First-principles data

| Crystal | Space group | Case | observed | Functional | Remark | Result |
|---|---|---|---|---|---|---|
| SrCu2O3 | Cmmm | pressure: 4.5 GPa | - | DFT-r2SCAN | - | theoretical band gap 0.00 eV |
| Sc2Al2C2Sn | R3m | - | - | SevenNet-0 (machine-learned potential) | - | formation energy -0.15 eV/atom |
| Fe2PtCo | Pmmm | - | - | EAM (force field) | - | shear modulus (Hill average) 40.33 GPa; Young's modulus (Hill average) 112.1 GPa; Poisson's ratio (Hill average) 0.390; longitudinal speed of sound in a polycrystal 4.192 km/s; transverse speed of sound in a polycrystal 1.781 km/s; elastic Debye temperature 262.2 K |
| La2Ag4MgCd | P4/mmm | - | - | revPBE | doubtful: it includes the strain energy of another functional's geometry | formation energy -0.25 eV/atom |
| alpha-FeSi2 | - | - | volume 12.47 Å³/atom (diffraction) | PET-OMat-S (machine-learned potential) | - | volume 12.5 Å³/atom |
| Ti2CS2 | I4/mmm | +1% biaxial strain in the (001) plane, other dimensions held | - | DFT (LDA) | - | theoretical band gap 0.00 eV |
| Rb2Ni3S4 | Fmmm | -2.25% strain applied along the [010] axis | - | DFT-HSE06 | - | theoretical smallest direct gap 2.610 eV |
| Zr5Al2C3 | R-3m | +0.8% (11-20) biaxial strain | - | r²SCAN+D3(BJ) | - | density of states within about 0.2 eV of the Fermi level 0.268 states/eV per atom |
| ZrTiO4 | I-4m2 | +4.5% (001) biaxial strain | - | DFT-PBE | - | strain normal to the (001) plane -4.976 % |
| MnFe3 | Pmm2 | +1.6% (010) biaxial strain | - | DFT-PBE | - | theoretical band gap 0.00 eV |
| Ta3Al2C3Si2 | R3m | - | - | DFT-PBEsol | - | lattice constant a 3.075 Å; lattice constant c 46.63 Å; density 8.990 g/cm³; mean distance to the nearest neighbour 2.232 Å; shortest distance from C to its first shell of neighbours 2.047 Å; longest distance from C to its first shell of neighbours 2.252 Å |
| SnSiO4 | Cmmm | lattice fixed to that of SnGeO4 | - | DFT-PBEsol | - | shear modulus (Hill average) 103.5 GPa; Young's modulus (Hill average) 255.7 GPa; Poisson's ratio (Hill average) 0.234; longitudinal speed of sound in a polycrystal 7.433 km/s; transverse speed of sound in a polycrystal 4.377 km/s |
| NaAlV3O8 | Cm | - | - | PBE+U | - | volume 10.9 Å³/atom |
| In2B3N5 | Fmm2 | - | - | rev-vdW-DF2 | - | electron effective mass 0.56 m_e |
| sigma-Ni2P2O7 | P21/c | -2% (001) biaxial strain | - | HSEsol | not the ground state | largest spin moment on one atom 1.749 μB |
| Sb2In2Se3Te3 | Pm | - | - | DFT (LDA) | doubtful: it relaxed to a cell whose proportions differ from the given one's by over 8% | formation energy -0.21 eV/atom |
| BN | Fmm2 | pressure: 4 GPa | BN (cubic, F-43m) at ambient pressure: density 3.48 g/cm³ (theoretical full density) | rev-vdW-DF2 | - | lattice constant a 2.506 Å; lattice constant b 6.095 Å; lattice constant c 4.326 Å; density 2.495 g/cm³; mean distance to the nearest neighbour 1.444 Å; shortest distance from N to its first shell of neighbours 1.444 Å |
| Ga3Al2BN6 | Cm | pressure: 4 GPa | - | HSE06@PBE | - | theoretical smallest direct gap 4.531 eV |
| Ru2TiAl3 | Pmmm | lattice fixed to that of Ru2CoAl3 | - | DFT-r2SCAN | - | density of states within about 0.4 eV of the Fermi level 0.506 states/eV per atom |
| WSeS | Cm | -2% (001) biaxial strain | - | GFN1-xTB (tight binding) | - | energy relative to the unstrained cell 10.31 meV/atom; mean in-plane stress, positive in tension -4.792 GPa |
| InGa3Al2N6 | Cm | +1% (001) biaxial strain | - | DFT-r2SCAN | - | longest distance from Ga to its first shell of neighbours 2.015 Å; strain normal to the (001) plane -0.559 % |
| HfVO4 | Pc | -2% biaxial strain in the (001) plane | - | DFT-PBEsol | - | density of states within about 0.4 eV of the Fermi level 0.352 states/eV per atom; spin polarisation near the Fermi level 94.70 %; largest spin moment on one atom 0.975 μB; energy relative to the unstrained cell 10.23 meV/atom; mean in-plane stress, positive in tension -7.723 GPa |
| CdZnSeTe | Pmm2 | - | - | DFT-PBE | - | lowest optical phonon at the zone centre (negative if imaginary) 45.60 cm⁻¹ |
| TaNbO5 | Pm | -1.5% strain applied along the [100] axis | - | GLLB-SC | - | theoretical band gap 3.85 eV |
| SbTe | Fm-3m | - | - | DFT-PBEsol | - | density of states within about 0.2 eV of the Fermi level 0.657 states/eV per atom; mean Fermi velocity 13.46 10⁵ m/s; energy relative to the P-3m1 structure 103.3 meV/atom |
| TaReS2Te2 | P-6m2 | - | - | PBE+D3(BJ) | - | volume 20.0 Å³/atom |
| HfSnGe2O8 | Cmm2 | - | - | DFT-PBEsol | - | transverse speed of sound in a polycrystal 3.895 km/s; elastic Debye temperature 583.8 K |
| Zr3Ge3N8 | R3 | - | - | r²SCAN+rVV10 | - | volume 12.6 Å³/atom |
| fcc Ag | - | - | volume 17.06 Å³/atom (diffraction) | DFT-r2SCAN | - | volume 17.3 Å³/atom |
| wurtzite BeO | P63mc | - | band gap 10.59 eV (wurtzite) | DFT (LDA) | - | theoretical band gap 7.56 eV |
| Nb4AsP3 | Pmm2 | -1% (001) biaxial strain | - | PET-OMat-S (machine-learned potential) | - | volume 16.4 Å³/atom |
| VSnS4 | - | sheet, +0.75% biaxial strain in its plane | - | DFT-PBEsol | - | mean distance to the nearest neighbour 2.400 Å; height between the outermost atoms 2.841 Å; shortest distance from S to its first shell of neighbours 2.357 Å; longest distance from S to its first shell of neighbours 2.591 Å |